Computed values

| formula | symmetry | case | theory | remark | result | experiment |
|---|---|---|---|---|---|---|
| tetragonal Au5CaSc4(110) surface | P4/mmm, #123 | - | r2SCAN | - | work function 3.49 eV | - |
| orthorhombic Cd4S3Se | Pmn21, #31 | - | r2SCAN+rVV10 | - | computed minimum direct energy gap 1.46 eV | - |
| cubic AlLi2Pd | F-43m, #216 | - | r2SCAN | - | bulk modulus 73 GPa | - |
| Ti3Rh2 | P4/mmm | - | r2SCAN | - | enthalpy of formation -0.66 eV per atom | - |
| orthorhombic BO6Sc3(021) surface | Cmc21, #36 | - | r2SCAN+rVV10 | - | CBM depth below vacuum (semi-local functional) 2.19 eV; semilocal IP 6.52 eV | - |
| tetragonal Al3Hf2Zn3 | P4mm, #99 | - | r2SCAN | - | cell volume per atom 16.3 Å³ per atom | - |
| orthorhombic AlN3SiSr | Pmc21, #26 | - | DD-r2SCANH with spin-orbit coupling | - | difference between the lowest direct and fundamental band gaps (E_dir − E_g) in DD-r2SCANH 0.03 eV | - |
| orthorhombic Ge2Ni3Ru(102) surface | Pmc21, #26 | - | r2SCAN | - | r2SCAN energy change on adsorption of H2S without dissociation -0.94 eV | - |
| NaNd3MnTi3O12 | P1 | - | HSE06 | 4f levels left out | computed bandgap energy 2.29 eV | - |
| monoclinic Cu2GaTe3(010) surface | Cc, #9 | - | r2SCAN | - | surface energy 0.43 J m⁻² | - |
| orthorhombic AgAu2Ca2(112) surface | Immm, #71 | - | the study of adsorption in HSE06+D4 (starting from r2SCAN's structures) | - | hydrogen adsorption energy E_ads at the HSE06-D4 level -0.25 eV; chlorine adsorption energy E_ads at the HSE06-D4 level -2.52 eV; E_ads(H) − E_ads(Cl) (HSE06+D4) 2.27 eV | - |
| spinel Sn3N4 | Fd-3m | - | QSGW with the vertex | - | E_g (QSGW with vertex corrections) 1.99 eV; lowest direct QP bandgap (QSGW incl. vertex correction) 2.01 eV | band gap 1.6 eV (powder, soft X-ray absorption and emission spectroscopy) |
| orthorhombic Ca2Ga2GeO7 | Cmm2, #35 | - | r2SCAN+U, scaled to measurement | - | photoluminescence (PL) emission energy of divalent manganese from r2SCAN with a Hubbard U correction 2.07 eV | - |
| Mg4Cd8Zn3BeTe16 | I-4 | - | HSEsol | - | cell volume per atom 31.6 Å³ per atom | - |
| 2H-NbSe2 | - | - | r2SCAN+rVV10 | - | exfoliation energy (E_exf) 22.6 meV Å⁻²; non-dispersion part of the exfoliation energy 4.8 meV Å⁻² | - |
| SrMg6Al2 | R-3m | - | r2SCAN+rVV10 | - | magnetic moment per atom 0.00 μB per atom | - |
| orthorhombic LaPS | Pnma, #62 | start: r²SCAN | GW (G0W0@r2SCAN) | - | computed bandgap energy 0.94 eV | - |
| inverse perovskite InNTi3 | - | - | r2SCAN | - | calculated density 6.13 g/cc; cohesive energy of the solid 5.22 eV per atom; N(E_F) 0.416 per eV per atom | density 6.15 g/cm³ (cubic, X-ray density) |
| half-Heusler BiLuPt | - | - | r2SCAN | - | cell volume per atom 24.2 Å³ per atom | - |
| y-O7Si2Y2 | - | - | HSE06 | - | computed minimum direct energy gap 7.21 eV | - |
| trigonal AlW2 | P-3m1, #164 | slab: large | r2SCAN | - | r²SCAN adsorption energy of H2O -0.67 eV; r²SCAN adsorption energy of NH3 -1.14 eV; r2SCAN adsorption energy difference (H2O minus NH3) 0.47 eV | - |
| trigonal InPd2Se3 | P-3m1, #164 | - | r2SCAN | - | bulk modulus 56 GPa | - |
| stannite Cu2GeHgTe4 | I-42m, #121 | point defect V_{Ge}[0], Ge-rich conditions | r2SCAN+rVV10 | - | E_f 1.46 eV | - |
| trigonal Al2Mg2Se5 | P-3m1, #164 | carriers: holes | HSE06 | or more | HSE06 hole effective mass along the heaviest direction 50 mₑ | - |
| Ba2SrIn2O6 | I4/mmm | - | r2SCAN | - | enthalpy of formation -2.45 eV per atom | - |
| ordoñezite (O6Sb2Zn) | - | - | r2SCAN | - | shear modulus G 96 GPa; Young's modulus of elasticity 249 GPa | - |
| hexagonal AuScSi(20-23) surface | P-6m2, #187 | - | r2SCAN+rVV10 | - | surface energy 1.74 J m⁻² | - |
| Ti6C2N | P42/mnm | - | r2SCAN | - | enthalpy of formation -0.99 eV per atom | - |
| BaTi2O5 | C2 | - | a fit to the RPA's screening (on r2SCAN's bands) | - | inverse screening length μ 1.41 Å⁻¹ | - |
| tetragonal Ag3Ti(001) surface | P4/nmm, #129 | - | the study of adsorption in HSE06+D4 (starting from r2SCAN's structures) | on one of two sides that nearly tie | hydrogen adsorption energy E_ads at the HSE06-D4 level 0.04 eV | - |
| monoclinic Na2O6TiU | P21/c, #14 | - | HSEsol | - | computed bandgap energy 3.79 eV | - |
| Fe14CoGe | Cmmm | (010) surface | r2SCAN | - | surface energy 2.41 J m⁻² | - |